| Crystal | Space group | System | experiment | Functional | Remark | Result |
|---|---|---|---|---|---|---|
| monoclinic ordered Ge₀.₅Si₂.₅N₄ | No. 6 | -2.4% (100) biaxial strain | - | DFT (PBEsol) | - | volume 10.4 Å³/atom |
| CuPt-ordered Al₀.₅Ga₀.₅As | No. 160 | - | - | SevenNet-0+D3(BJ) (machine-learned potential) | - | shear modulus (Hill average) 30.38 GPa; Young's modulus (Hill average) 79.56 GPa |
| GeZrO4 | R-3m | - | - | DFT (PBE) | - | hole mass (harmonic mean over directions) 0.976 m_e |
| orthorhombic NbVO₄ (niobium vanadium oxide) | No. 65 | ε_[001] = +1.5%, uniaxial | - | HSE06 hybrid DFT | - | largest spin moment on one atom 1.845 μB |
| rhombohedral InAlPBi | No. 160 | - | - | DFT (PBE) | doubtful: it includes the strain energy of another functional's geometry | energy of formation -0.12 eV/atom |
| monoclinic ordered Ge₀.₃₇₅Si₀.₆₂₅ | No. 15 | - | - | PBE0 | - | computed smallest direct gap 1.949 eV |
| monoclinic Ti₅Nb₂N₇ (titanium niobium nitride) | No. 12 | +1.5% (010) biaxial strain | - | PET-OMat-S (machine-learned potential) | - | volume 10.2 Å³/atom |
| 1T'-tantalum(IV) telluride | - | -1% (001) biaxial strain | - | r2SCAN+D3(BJ) | - | density of states within about 0.2 eV of the Fermi level 0.343 states/eV per atom; energy relative to the unstrained cell 1.693 meV/atom; mean in-plane stress, positive in tension -1.046 GPa |
| GeSb₂Se₄ | - | two-dimensional crystal | - | r2SCAN+rVV10 | doubtful | electron affinity 4.67 eV |
| HfSiC2 | P63mc | +1.6% biaxial strain in the (0001) plane | - | DFT (PBE) | - | lattice constant a 3.368 Å; lattice constant c 11.11 Å; density 7.015 g/cm³; mean distance to the nearest neighbour 1.989 Å; shortest distance from Si to its first shell of neighbours 1.901 Å; longest distance from Si to its first shell of neighbours 2.028 Å |
| zinc-blende CdSe | F-43m | +2% biaxial strain in the (001) plane, other dimensions held | unstrained CdSe (zincblende, F-43m): zone-centre TO phonon = 169 cm⁻¹ (300 K) | DFT (PBE) | without LO-TO splitting | top optical phonon 147 cm-1 |
| trigonal Ge₂Al₂O₅ | No. 164 | - | - | r2SCAN+rVV10 | - | energy of formation -1.87 eV/atom |
| AuIn4 | Ccce | - | - | WC | - | density of states within about 0.2 eV of the Fermi level 0.395 states/eV per atom |
| fcc titanium | - | - | Ti (P63/mmc): volume = 17.66 Å³/atom (diffraction) | PET-OMat-S (machine-learned potential) | - | volume 17.2 Å³/atom |
| Li2CuCoO3 | P42/mnm | - | - | PBE+U | - | volume 10.3 Å³/atom |
| Cs4SeS4 | P-43m | - | - | r2SCAN meta-GGA | - | computed band gap 1.58 eV |